First-principles data

formula & space group & system & method & result & experiment \\
\hline
silicon(IV) oxide (SiO$_{2}$) & P6$_{4}$22 & +1.6% equibiaxial strain in (0001), other strain components zero & HSE06@PBE & calculated min. direct gap 7.543 eV & unstrained SiO2 (P42/mnm): optical gap 8.75 eV (single crystal, 290 K, optical absorption threshold) \\
Au4AgIn2Sn & Pmm2 & -1.5% uniaxial strain along [100] & r²SCAN & average volume per atom 20.6 Å^3/atom & - \\